DFT results

Q: What does r2SCAN give for LiZnP (F-43m)?
A: The shear modulus G is 57 GPa and the Young's modulus is 135 GPa.

Q: What does r2SCAN+U give for monoclinic cupric oxide (C2/c, monoclinic)?
A: The shear modulus G is 29 GPa and the Young's modulus is 80 GPa.
Experiment gives CuO (C2/c) a shear modulus of 47 GPa (polycrystal, measured elastic data extrapolated to full density) and a Young's modulus of 125 GPa (polycrystal, measured elastic data extrapolated to full density).

Task: estimate the r2SCAN result for Nd3MgIn2 (P-3m1).
Answer: shear modulus G 25 GPa and Young's modulus 65 GPa

Q: What does r2SCAN give for rhombohedral antimony (R-3m, rhombohedral)?
A: The shear modulus G is 24.3 GPa and the Young's modulus is 58.8 GPa.
In experiments on it, the shear modulus is 20.4 GPa and the Young's modulus is 77.9 GPa (as-cast).

Task: estimate the r2SCAN+rVV10 result for IrUSi (Pnma, orthorhombic).
Answer: shear modulus G 63 GPa and Young's modulus 168 GPa

Q: What does r2SCAN give for AsTe (Fm-3m, cubic)?
A: The shear modulus G is 24 GPa and the Young's modulus is 65 GPa.

Task: estimate the r2SCAN+rVV10 result for HgY7S5 (Cmcm, orthorhombic).
Answer: shear modulus G 45 GPa and Young's modulus 115 GPa

Task: estimate the r2SCAN result for ReTiSi (P-62m, hexagonal).
Answer: shear modulus G 143 GPa and Young's modulus 357 GPa

Task: estimate the r2SCAN+U result for FeCa2SbO6 (P21/c, monoclinic).
Answer: shear modulus G 90 GPa and Young's modulus 231 GPa

Task: estimate the r2SCAN+U result for TaNiO4 (I41md, tetragonal).
Answer: shear modulus G 91 GPa and Young's modulus 235 GPa

Q: What does r2SCAN give for γ-Nb4N3 (I4/mmm)?
A: The shear modulus G is 157 GPa and the Young's modulus is 401 GPa.

Task: estimate the r2SCAN result for Pd5Te (C2/m, monoclinic).
Answer: shear modulus G 36 GPa and Young's modulus 100 GPa